Computed values

With LDA, we obtain for rutile germanium oxide (uniaxially strained by +1% along [001]) a frequency of the lowest Γ-point optical mode (negative values denote imaginary frequencies) of 148.1 cm⁻¹.

With PBE, we obtain for ZrTaSi2 (Pmmm) an a of 3.741 Å, a b of 3.806 Å, a c-axis length of 4.762 Å, a crystallographic density Dx of 8.039 g/cm^3, an average nearest-neighbor distance ⟨dNN⟩ of 2.669 Å and a min. Ta–1NN distance of 2.669 Å.

With PBE, we obtain for K2BaSi4 (Ima2) (uniaxially strained by +0.8% along [010]) an a of 10.00 Å, a b of 19.35 Å, a c-axis length of 8.954 Å, a crystallographic density Dx of 2.513 g/cm^3, an average nearest-neighbor distance ⟨dNN⟩ of 2.807 Å and a min. Si–1NN distance of 2.404 Å.

Calculations on a two-dimensional (2D) nanosheet of TiSSe with HSE06 (remark: doubtful: this k-mesh is coarse for a metal) yield a vacuum work function of 5.2 eV.

With HSE06+D3(BJ), we obtain for ScAlN2 (R-3m) (+3.6% biaxial strain in the (10-10) plane) a calculated minimum vertical band gap of 2.517 eV.

With LDA, we obtain for ordered Ge0.2Si0.8C (I-4m2) (remark: doubtful) a reciprocal of the direction-averaged inverse hole effective mass of 0.488 m_e.

Calculations on AlBN2 (P3m1) (biaxial ε∥ = -1%, (0001) plane) with HSE06@PBE yield a calculated bandgap energy of 5.1 eV.

Calculations on wurtzite zinc(II) sulfide (P6_3mc) with r2SCAN yield a volume per atom of 20 Å3/atom. In experiments on ZnS (P63mc), the volume is 19.81 Å³/atom (diffraction).

With MACE-MPA-0 (machine-learned potential), we obtain for Ba2TiTaO6 (P4/mmm) a G_VRH of 86.64 GPa, a modulus of elasticity (Hill average) of 216.8 GPa, a C11 of 292.2 GPa, a C12 of 99.24 GPa, a C13 of 87.54 GPa and a C33 of 199.8 GPa.

With LDA, we obtain for β-Zr2N2S an electron effective mass of 0.42 m_e.

Calculations on PdCoTe2Se2 (P2/m) with PET-OMat-S (machine-learned potential) yield a formation energy from the elements of -0.3 eV/atom.

With PET-OMat-S (machine-learned potential), we obtain for vacancy-ordered double perovskite cesium hexachlorostannate(IV) ((001) plane strained biaxially by +2.4%, remaining dimensions unchanged) an E(ε) − E(0) of 2.139 meV/atom and a mean biaxial stress (tension positive) of 0.397 GPa.

Calculations on FePS3 (C2/m) (-2.4% biaxial strain in the (001) plane) with optB88-vdW (remark: not the ground state) yield a volume per atom of 19 Å3/atom. In experiments on unstrained FePS3 (C2/m), the volume is 19.73 Å³/atom (diffraction).

With PBE, we obtain for CeLaRu4 (F-43m) (at 12 GPa) a calculated bandgap energy of 0.0 eV.

With PBEsol, we obtain for Ag2NiSn (Fm-3m) (at 6 GPa) a calculated bandgap energy of 0.0 eV.

With PBE, we obtain for a two-dimensional (2D) nanosheet of GeSc2SeTe3 (remark: doubtful) a vacuum work function of 4.7 eV.

With MACE-MPA-0 (machine-learned potential), we obtain for ordered In0.5GaAl0.5O3 (Cm) a G_VRH of 61.23 GPa, a modulus of elasticity (Hill average) of 160.7 GPa, a νH of 0.312, a longitudinal sound velocity vl (polycrystalline) of 6.429 km s⁻¹, a polycrystalline transverse sound velocity of 3.362 km s⁻¹ and a Debye temperature derived from elastic moduli of 495.2 K.

With PBEsol, we obtain for willemite-II trisilicon tetranitride a volume per atom of 10 Å3/atom. Experimentally, Si3N4 (P63/m) has a volume of 10.40 Å³/atom (295 K, diffraction).

Calculations on NiAs2O4 (P4_2/mbc) with LDA yield a highest spin magnetic moment among all atomic sites of 1.529 Bohr magnetons.

With PBE, we obtain for a two-dimensional (2D) nanosheet of ordered Bi2S0.5Se2.5 (remark: doubtful: it includes the strain energy of another functional's geometry) a formation energy from the elements of -0.4 eV/atom.

Calculations on Ba2CoWO6 (Fm-3m) with PBEsol yield a C44 of 85.71 GPa, a highest spin magnetic moment among all atomic sites of 2.587 Bohr magnetons, a νH of 0.314, a longitudinal sound velocity vl (polycrystalline) of 5.440 km s⁻¹, a polycrystalline transverse sound velocity of 2.833 km s⁻¹ and a Debye temperature derived from elastic moduli of 402.4 K. In the lab, Ba2CoWO6 (Fm-3m) shows an ordered moment of 2 μB (cubic double perovskite, rock-salt ordered, powder, for Co, 2 K, neutron diffraction).

Calculations on In2GaPSb2 (P3m1) with PBE (remark: without LO-TO splitting) yield a highest Γ-point phonon frequency of 287 cm⁻¹.

With PBE, we obtain for ordered TiGa0.5Al0.5 (Cmmm) a formation energy from the elements of -0.4 eV/atom.

With GFN1-xTB (tight binding), we obtain for InGa5N6 (Cm) (biaxial ε∥ = -0.5%, (001) plane) a volume per atom of 14 Å3/atom.

Calculations on tetragonal GeS2 (I-42d) with PBE+D3(BJ) yield a G_VRH of 16.83 GPa, a modulus of elasticity (Hill average) of 41.25 GPa, a C11 of 45.62 GPa, a C12 of 0.72 GPa and a C13 of 28.27 GPa. As measured, GeS2 (amorphous) has a shear modulus of 6.06 GPa (glass, listed for glass transition range) and a Young's modulus of 20 GPa.

Calculations on titanium(III) nitride (TiN) (ε = +2% along [001], all other strain components zero) with GFN1-xTB (tight binding) yield a frequency of the lowest Γ-point optical mode (negative values denote imaginary frequencies) of 241.1 cm⁻¹.

With rVV10, we obtain for PbSnCl4 (P4/nmm) (remark: doubtful) a reciprocal of the direction-averaged inverse hole effective mass of 1.327 m_e.

With PBEsol, we obtain for titanium(IV) oxide (TiO2) (P6_222) a volume per atom of 20 Å3/atom. In experiments on TiO2 (P42/mnm), the volume is 10.39 Å³/atom (300 K, diffraction).

With SCAN, we obtain for Pb2ZrSnO6 (P4/mmm) (constrained to the Pb2TiSnO6 lattice) a calculated bandgap energy of 2.9 eV.

Calculations on ordered W0.5Mo0.5Ge0.5Si1.5 (Cm) (biaxial ε∥ = +1%, (001) plane) with PBE yield a volume per atom of 14 Å3/atom.

With PET-OMAD-S (machine-learned potential), we obtain for Hf3B2 (P6_3/mmc) a formation energy from the elements of -0.3 eV/atom.

Calculations on MgZnSiO4 (Imma) with PBEsol yield a volume per atom of 10 Å3/atom.